Compound & Space group & Case & Method & Remark & Volume per atom [Å³/atom] & measured \\
\hline
BO4SrV & Ccc2 & - & PBE+U & - & 15.8 & - \\
FeMn3NiPd3 & Imm2 & -3% uniaxial strain along [100] & PET-OMat-S (machine-learned potential) & not the ground state & 14.0 & - \\
O6PbSr2Zr & Fm-3m & - & DFT-PBEsol & - & 14.6 & - \\
TiWPtAl & P4mm & - & TPSS & - & 15.2 & - \\
orthorhombic thallium iodide & - & - & r²SCAN+rVV10 & - & 38.5 & volume 38.86 Å³/atom (diffraction) \\
ordered Hf0.5Zr0.5C & R-3m & - & DFT-PBEsol & - & 12.5 & - \\
In2S3 (indium sulfide) & R-3m & +1.5% biaxial strain in the (0001) plane & PBE+D3(BJ) & - & 22.5 & unstrained In2S3 (R-3c): volume 21.83 Å³/atom (diffraction) \\
TiPt3Si3Ge & Pm & - & PET-MAD-S 1.6 (machine-learned potential) & - & 15.6 & - \\
CaEuO6Ti2 & P4/mmm & - & DFT-PBEsol & - & 11.5 & - \\
4H-silicon carbide & P63mc & started as P63mc (form 1) & GFN1-xTB (tight binding) & - & 11.3 & SiC (R3m): volume 10.35 Å³/atom (diffraction) \\
CaFe4O7Y & C2 & - & PBE+U & - & 13.5 & - \\
In2Si2O7 & C2/m & +1.2% uniaxial strain along [100] & PBE+D3 & - & 12.4 & unstrained In2Si2O7 (C2/m): volume 11.89 Å³/atom (300 K, diffraction) \\